Calculated properties

Task: estimate the r2SCAN meta-GGA result for orthorhombic Ta$_{3}$NaO$_{6}$ (Immm).
Answer: centroid of the occupied O p-projected density of states -6.21 eV

Q: What does r2SCAN meta-GGA give for tetragonal WSrK$_{2}$O$_{5}$ (P4/nmm)?
A: The volumetric mass density is 4.76 g cm⁻³, the decomposition energy (negative if stable) is 49 meV/atom and the cohesive energy E$_{c}$ is 5.31 eV atom⁻¹.

Task: estimate the rev-vdW-DF2 result for cubic Tl$_{3}$LiCl$_{6}$ (Fm$\bar{3}$m).
Answer: volume per atom 26.4 Å³/atom

Task: estimate the r2SCAN meta-GGA result for CaZnGe (P-6m2).
Answer: G 41 GPa and elastic modulus (E) 100 GPa

Q: What does r2SCAN meta-GGA give for Na3Mn2Co2P4 (I4mm)?
A: The net magnetic moment μ is 0.13 μB per atom.

Task: estimate the r²SCAN+U result for orthorhombic VP$_{2}$O$_{7}$ (Fdd2).
Answer: net magnetic moment μ 0.00 μB per atom

Q: What does PBE+U give for CsMn2F6 (Imma)?
A: The volumetric mass density is 3.75 g cm⁻³.

Task: estimate the r2SCAN meta-GGA result for tetragonal KRuO$_{3}$H (I4$_{1}$/amd).
Answer: net magnetic moment μ 0.00 μB per atom

Q: What does r²SCAN+U give for rhombohedral PdNiRb$_{2}$F$_{6}$ (R3m)?
A: The formation enthalpy is -2.37 eV atom⁻¹.

Task: estimate the r²SCAN+U result for orthorhombic VZnBrCl$_{3}$ (Pmc2$_{1}$).
Answer: maximum local magnetic moment 2.40 Bohr magnetons, μ_0M_s 0.00 T and FM stabilisation energy against the most favourable competing order -117 meV per magnetic atom

Q: What does r²SCAN+U give for rhombohedral Fe$_{3}$LiO$_{6}$ (R3)?
A: The maximum local magnetic moment is 3.84 Bohr magnetons, the μ_0M_s is 0.36 T and the FM stabilisation energy against the most favourable competing order is -83.5 meV per magnetic atom.

Task: estimate the r2SCAN meta-GGA result for tetragonal FeLiAs (I$\bar{4}$m2).
Answer: maximum local magnetic moment 3.13 Bohr magnetons, μ_0M_s 0.00 T and FM stabilisation energy against the most favourable competing order -182.8 meV per magnetic atom

Task: estimate the r2SCAN meta-GGA result for BaTi2OTe2 (P4/mmm).
Answer: maximum local magnetic moment 0.82 Bohr magnetons, μ_0M_s 0.00 T, spin polarization ratio at the Fermi energy (absolute value) 0.0 % and FM stabilisation energy against the most favourable competing order -109 meV per magnetic atom

Task: estimate the DFT (PBEsol) result for orthorhombic MnCr$_{2}$B$_{4}$ (Immm).
Answer: computed E$_{gap}$ 0.00 eV

Experiment gives Cs2PdBr6 (Fm-3m) a band gap of 1.58 eV (single crystal, diffuse reflectance).
Q: What does HSEsol give for Cs2PdBr6 (P63mc)?
A: The computed E$_{gap}$ is 2.00 eV.

Task: estimate the r²SCAN+U result for tetragonal W$_{2}$Fe$_{2}$Sr$_{3}$O$_{12}$ (P$\bar{4}$).
Answer: net magnetic moment μ 0.00 μB per atom

Task: estimate the r2SCAN meta-GGA result for orthorhombic Ni$_{2}$SiP (Pmn2$_{1}$).
Answer: net magnetic moment μ 0.00 μB per atom

Q: What does r²SCAN+U give for monoclinic Ti$_{2}$ZnCuO$_{6}$ (Pc)?
A: The computed smallest valence-to-conduction band separation at the same k-point is 0.92 eV.

Task: estimate the r2SCAN meta-GGA result for orthorhombic NiUSi (Pnma).
Answer: maximum local magnetic moment 0.45 Bohr magnetons, μ_0M_s 0.00 T, spin polarization ratio at the Fermi energy (absolute value) 0.0 % and FM stabilisation energy against the most favourable competing order -14 meV per magnetic atom

Q: What does spin-polarised G0W0 from r²SCAN (with PBEsol+U's spin-orbit coupling added) give for tetragonal MnCdO$_{2}$ (P4/mmm) (start: r²SCAN)?
A: The G0W0 quasiparticle band gap including spin-orbit coupling (r2SCAN starting point) is 1.55 eV, the energy separation between spin-up and spin-down conduction band minima from single-shot GW on r2SCAN with SOC is 0.00 eV and the position of the lowest empty d state relative to the CBM from r²SCAN-based G₀W₀ with spin-orbit coupling is 3.37 eV.

Task: estimate the DFT (PBEsol) result for rhombohedral Ga$_{2}$Sr$_{2}$Li$_{15}$ (R$\bar{3}$m).
Answer: volumetric mass density 1.71 g cm⁻³ and electronic density of states at the Fermi level N(E$_{F}$) 0.48 per eV per atom

Q: What does HSE06 hybrid DFT give for trigonal LaSrRbI$_{6}$ (P312)?
A: The computed smallest valence-to-conduction band separation at the same k-point is 4.53 eV.

Q: What does r2SCAN meta-GGA give for CaCu3V4O12 (Im-3)?
A: The net magnetic moment μ is 0.05 μB per atom.

Task: estimate the r2SCAN meta-GGA result for tetragonal MnNaSi (P4/nmm).
Answer: volume per atom 20.1 Å³/atom

Task: estimate the HSE06 hybrid DFT result for cubic perovskite CaCsCl$_{3}$ (Pm$\bar{3}$m).
Answer: computed E$_{gap}$ 6.86 eV

Q: What does r²SCAN+rVV10 give for tetragonal PbF$_{2}$ (P4$_{2}$/mnm)?
A: The net magnetic moment μ is 0.00 μB per atom.

Task: estimate the r²SCAN+rVV10 result for monoclinic TaPbO$_{4}$ (P2/c).
Answer: formation enthalpy -2.29 eV atom⁻¹

Task: estimate the r2SCAN meta-GGA result for monoclinic Cr$_{5}$MnO$_{16}$ (P2$_{1}$/c).
Answer: volumetric mass density 3.16 g cm⁻³, decomposition energy (negative if stable) 20 meV/atom and cohesive energy E$_{c}$ 4.78 eV atom⁻¹

Task: estimate the r2SCAN meta-GGA result for cubic InPtSc$_{2}$ (Fm$\bar{3}$m).
Answer: net magnetic moment μ 0.00 μB per atom

Task: estimate the r²SCAN+rVV10 result for monoclinic V$_{2}$Nb$_{2}$O$_{7}$F$_{5}$ (Cm) (remark: the magnetic order is undecided).
Answer: maximum local magnetic moment 0.74 Bohr magnetons, μ_0M_s 0.04 T and FM stabilisation energy against the most favourable competing order 0.0 meV per magnetic atom

Task: estimate the r²SCAN linear response, Monte Carlo result for hexagonal ordered Cs$_{0.5}$Rb$_{0.5}$NiI$_{3}$ (P6$_{3}$/mmc) (transition: Néel).
Answer: Néel temperature from linear-response theory 235 K

Task: estimate the HSE06 hybrid DFT result for rhombohedral SnTlBr$_{3}$ (R3).
Answer: computed E$_{gap}$ 2.19 eV